{"compound": "Mg14AgSb", "space_group": "P-6m2", "system": "-2% uniaxial strain along [0001]", "method": "SevenNet-l3i5 (machine-learned potential)", "volume [Å3/atom]": 22.3}
{"compound": "zinc-blende InAs", "space_group": "F-43m", "system": "-1.6% biaxial strain in the (001) plane", "method": "r²SCAN+D3(BJ)", "minimum optical phonon frequency ω_min at the Γ point (imaginary modes negative) [cm^-1]": 217.2}
{"compound": "GeSb2Se4", "space_group": "I-4m2", "method": "PW91", "remark": "doubtful: it includes the strain energy of another functional's geometry", "formation energy [eV/atom]": -0.14}
{"compound": "GeSi2O6", "space_group": "C222", "method": "r²SCAN", "volume [Å3/atom]": 14.5}
{"compound": "BaPbO2", "space_group": "P4/mmm", "method": "PBEsol+D3(BJ)", "direction-averaged hole mass m_h (harmonic mean) [mₑ]": 0.137}
{"compound": "MnRh2Ti", "space_group": "Fm-3m", "method": "PBEsol", "remark": "without LO-TO splitting", "highest phonon wavenumber at q = 0 (without LO–TO splitting) [cm^-1]": 240}
{"compound": "ZrPtS4", "space_group": "P2/m", "system": "[010]–[001] shear strain: +2.25%", "method": "MACE-MPA-0+D3(BJ) (machine-learned potential)", "elastic strain energy [meV per atom]": 0.735, "shearing stress [GPa]": 0.515}
{"compound": "TiAgPt2", "space_group": "P4/mmm", "method": "EAM (force field)", "minimum optical phonon frequency ω_min at the Γ point (imaginary modes negative) [cm^-1]": 93.85}
{"compound": "Hf3S4Se2", "space_group": "P-3m1", "system": "P-3m1 configuration, 17% heteroatomic pairs", "method": "vdW-DF-cx", "volume [Å3/atom]": 22.6}
{"compound": "ZnSn", "space_group": "Pbca", "method": "LDA", "average DOS within approximately ±0.4 eV of the Fermi level [states/eV per atom]": 0.298}
{"compound": "AsS", "space_group": "Fm-3m", "method": "PBE", "average DOS within approximately ±0.2 eV of the Fermi level [states/eV per atom]": 0.642}
{"compound": "MoTe2", "system": "sheet, -3% biaxial strain in its plane", "method": "PBE", "WF [eV]": 4.25}
{"compound": "PdNiGe2", "space_group": "P21/m", "method": "LDA", "formation energy [eV/atom]": -0.38}
{"compound": "CaIn", "space_group": "I4/mmm", "method": "r²SCAN+rVV10", "average DOS within approximately ±0.4 eV of the Fermi level [states/eV per atom]": 0.390}
{"compound": "Cd2HgS2Te", "space_group": "P3m1", "method": "r²SCAN", "bulk modulus B [GPa]": 51}
{"compound": "ZnSnPb2O4", "space_group": "I4mm", "method": "r²SCAN", "remark": "doubtful: it includes the strain energy of another functional's geometry", "formation energy [eV/atom]": -1.32}
{"compound": "Ru2HgSi", "space_group": "P4/mmm", "system": "under uniaxial strain of +2.4% in the [110] direction, other dimensions fixed", "method": "PBEsol", "average nearest-neighbor distance ⟨d_NN⟩ [Å]": 2.579, "distance from silicon to the closest atom in its first coordination shell [Å]": 2.472, "distance from silicon to the furthest atom in its first coordination sphere [Å]": 2.513}
{"compound": "NiRu", "space_group": "P4/mmm", "system": "on the lattice of NiFe", "method": "PBEsol", "bulk modulus B [GPa]": 452}
{"compound": "hexagonal MnTe", "system": "in the CrTe lattice", "experiment": "unstrained MnTe (hexagonal NiAs type, P63/mmc): ordered moment = 4.8 μB (for Mn, neutron diffraction)", "method": "LDA", "average DOS within approximately ±0.2 eV of the Fermi level [states/eV per atom]": 0.866, "average Fermi velocity [10⁵ m/s]": 3.195, "spin polarisation near the Fermi level [%]": -16.75, "maximum site-projected spin moment [Bohr magnetons]": 3.648}
{"compound": "SnGe2S3", "space_group": "P4/mmm", "method": "r²SCAN", "volume [Å3/atom]": 21.4}
{"compound": "In4P3As", "space_group": "I-42m", "method": "PBEsol", "C13 [GPa]": 50.31, "C33 [GPa]": 90.37, "C44 [GPa]": 41.20, "Hill-averaged Poisson ratio": 0.291, "Vickers hardness predicted by an empirical model [GPa]": 4.652, "isotropic aggregate V_P [km/s]": 4.580}
{"compound": "L10 CoNi", "space_group": "P4/mmm", "experiment": "CoNi (alloy, Fm-3m): ordered moment = 1.8 μB (for Co, neutron diffuse scattering)", "method": "r²SCAN", "C12 [GPa]": 63.94, "C13 [GPa]": 156.7, "C33 [GPa]": 346.7, "C44 [GPa]": 145.8, "maximum site-projected spin moment [Bohr magnetons]": 1.937, "Hill-averaged Poisson ratio": 0.319}
{"compound": "SbNbS4", "space_group": "I-4", "method": "PBE+D3(BJ)", "formation energy [eV/atom]": -0.46}
{"compound": "Ga6P5As", "space_group": "P3m1", "system": "biaxially strained by +2% in the (0001) plane", "method": "PBE", "elastic strain energy [meV per atom]": 9.034, "average in-plane normal stress (+ tensile, − compressive) [GPa]": 3.283}
{"compound": "zincite (ZnO)", "system": "ε_[11-20] = -0.5%, uniaxial", "experiment": "unstrained ZnO (P63mc): highest zone-centre phonon = 551.7 cm⁻¹ (single crystal, 10 K, inelastic neutron scattering)", "method": "PBEsol", "remark": "without LO-TO splitting", "highest phonon wavenumber at q = 0 (without LO–TO splitting) [cm^-1]": 534}
{"compound": "MgPb2SSe2", "space_group": "P-3m1", "method": "PBE", "C13 [GPa]": 38.84, "C33 [GPa]": 86.09, "C44 [GPa]": 35.94, "Hill-averaged Poisson ratio": 0.279, "isotropic aggregate V_P [km/s]": 3.667, "transverse acoustic velocity v_T in polycrystalline form [km/s]": 2.030}
{"compound": "HfCu", "space_group": "Pm-3m", "method": "PBE", "average DOS within approximately ±0.2 eV of the Fermi level [states/eV per atom]": 1.447, "average Fermi velocity [10⁵ m/s]": 2.628}
{"compound": "cubic Sc2O3", "space_group": "Ia-3", "experiment": "formation enthalpy = -1909 kJ/mol (C-type (bcc), 298.15 K)", "method": "r²SCAN", "formation energy [eV/atom]": -3.87}
{"compound": "NaAg3I4", "space_group": "P-43m", "system": "+1.5% biaxial strain in the (001) plane", "method": "HSE06@PBE", "calculated minimum direct energy gap [eV]": 2.848}
{"compound": "SnS2", "space_group": "Fd-3m", "system": "ε_[111] = -0.8%, uniaxial", "method": "PET-OMat-S+D3(BJ) (machine-learned potential)", "elastic strain energy [meV per atom]": 0.414, "tension-positive uniaxial stress [GPa]": -0.698}
{"compound": "Ag3Cu3Sn2", "space_group": "R-3m", "method": "PET-OMat-S (machine-learned potential)", "volume [Å3/atom]": 17.1}
{"compound": "InAuAl2P4", "space_group": "Pmm2", "method": "PBEsol", "average DOS within approximately ±0.2 eV of the Fermi level [states/eV per atom]": 0.358}